Within GFN1-xTB (tight binding), GaAlAs2 (P3m1) (P3m1 order with 17% unlike pairs) is found to have a volume of 22.8 Å³/atom.

Within LDA, cubic Cs2I6Zr is found to have a volume of 39.9 Å³/atom.

Within PBE+D4, CaCl2Cs2H2 (No. 123) is found to have a volume of 32.4 Å³/atom.

Within LDA, Al2PAs (R3m) (at 8 GPa) is found to have a volume of 19.7 Å³/atom.

hexagonal CdTe (No. 186) (uniaxial [1-100] strain of -1%) was studied in SevenNet-0 (machine-learned potential), where its volume equals 36.3 Å³/atom. Experiment gives unstrained CdTe (F-43m) a volume of 34.01 Å³/atom (diffraction).

the Mg-Tm-Er-Ni compound Mg4Tm2ErNi4 (No. 71) was studied in GGA-PBE, where its volume equals 19.0 Å³/atom.

Within rSCAN, SeSn2Te (No. 8) (uniaxial [001] strain of -1.5%) is found to have a volume of 30.6 Å³/atom.

wurtzite CdSe (No. 186) ((0001) biaxial strain, ε = -0.8%) was studied in PW91, where its volume equals 29.0 Å³/atom. Experiment gives unstrained CdSe (P63mc) a volume of 28.05 Å³/atom (diffraction).

K3Ta2NbS9 (P4/mmm) was studied in r²SCAN+D3(BJ)-ATM, where its volume equals 22.5 Å³/atom.

Within GGA-PBE, the Nd-La compound NdLa (No. 166) is found to have a volume of 35.5 Å³/atom.

Within PET-OMat-S+D3(BJ) (machine-learned potential), WMoS2Se2 (P-6m2) is found to have a volume of 18.6 Å³/atom.

Within PET-MAD-S 1.6 (machine-learned potential), the barium strontium titanium oxide BaSrTi2O6 (No. 38) is found to have a volume of 12.5 Å³/atom.

the vanadium niobium oxide VNbO4 (No. 4) was studied in SevenNet-l3i5 (machine-learned potential), where its volume equals 10.8 Å³/atom.

the manganese bismuth chloride Mn2BiCl (No. 187) was studied in PBE+U, where its volume equals 26.3 Å³/atom.

Within r²SCAN+D3(BJ)-ATM, the copper indium gallium oxide Cu2InGaO4 (No. 12) is found to have a volume of 12.2 Å³/atom.

SrAl2HfO6 (R32) (at 4 GPa) was studied in GGA-PBEsol, where its volume equals 9.9 Å³/atom.